| Crystal | Space group | System | lab value | Method | Remark | Result |
|---|---|---|---|---|---|---|
| BeZnS2 | P-4m2, no. 115 | -3.6% uniaxial strain along [100] | - | r²SCAN | - | hole effective mass (harmonic mean over directions) 0.460 mₑ |
| zinc-blende beryllium monosulfide | - | at 9 GPa | - | GGA-PBEsol | - | hole effective mass (harmonic mean over directions) 0.435 mₑ; Hill shear modulus 71.96 GPa; polycrystalline Young's modulus (Hill) 182.3 GPa; elastic stiffness constant C11 195.9 GPa; elastic stiffness constant C12 97.45 GPa |
| KBiS2 | R-3m | - | - | LDA | doubtful | hole effective mass (harmonic mean over directions) 1.615 mₑ |
| HfSiC2 | P3m1, no. 156 | +3% uniaxial strain along [1-100], other dimensions held | - | LDA | doubtful | hole effective mass (harmonic mean over directions) 1.703 mₑ |
| antifluorite Rb2S | Fm-3m | - | - | GGA-PBE | doubtful | hole effective mass (harmonic mean over directions) 3.582 mₑ |
| SnGeSi4 | I-4m2, no. 119 | - | - | TASK | - | hole effective mass (harmonic mean over directions) 0.161 mₑ |
| zinc-blende BP | F-43m | at 12 GPa | - | GFN1-xTB (tight binding) | - | hole effective mass (harmonic mean over directions) 0.243 mₑ |
| SrGaSnH | P3m1, no. 156 | - | - | PW91 | - | hole effective mass (harmonic mean over directions) 0.046 mₑ |
| zinc-blende cadmium(II) telluride | - | -2% uniaxial strain along [111] | unstrained CdTe (F-43m): hole mass = 0.72 mₑ (of the heavy hole) | revPBE+D3(BJ) | - | hole effective mass (harmonic mean over directions) 0.183 mₑ |
| Al2PSb | P3m1, no. 156 | - | - | GGA-PBEsol | doubtful: the gap is so narrow that the bands may be inverted | hole effective mass (harmonic mean over directions) 0.263 mₑ |
| YScAlN3 | P3m1, no. 156 | - | - | GGA-PBEsol | doubtful: the gap is so narrow that the bands may be inverted | hole effective mass (harmonic mean over directions) 0.426 mₑ |
| CaMg2Sb2 | P-3m1 | -0.5% biaxial strain in the (0001) plane | - | mBJ | - | hole effective mass (harmonic mean over directions) 0.276 mₑ |
| K2HF | P4/mmm, no. 123 | - | - | GGA-PBEsol | - | hole effective mass (harmonic mean over directions) 1.146 mₑ; Hill shear modulus 14.89 GPa; polycrystalline Young's modulus (Hill) 36.91 GPa; highest zone-center phonon frequency of the computed cell 675.3 cm⁻¹; energy relative to the composition-weighted average of KF and KH in their Fm-3m forms 7.148 meV atom⁻¹; Poisson's ratio (Voigt–Reuss–Hill average) 0.239 |
| rock-salt sodium bromide | Fm-3m, no. 225 | - | - | LDA | - | hole effective mass (harmonic mean over directions) 0.913 mₑ |
| trilithium antimonide | Fm-3m, no. 225 | -1.6% biaxial strain in the (001) plane | - | MS2 | - | hole effective mass (harmonic mean over directions) 0.293 mₑ; E_strained − E_unstrained 1.270 meV atom⁻¹; mean in-plane stress σ∥ (positive = tensile) -0.743 GPa |
| boron nitride | P-6m2, no. 187 | -1.5% biaxial strain in the (0001) plane | - | non-SCC DFTB+LJ (tight binding) | doubtful | hole effective mass (harmonic mean over directions) 0.910 mₑ |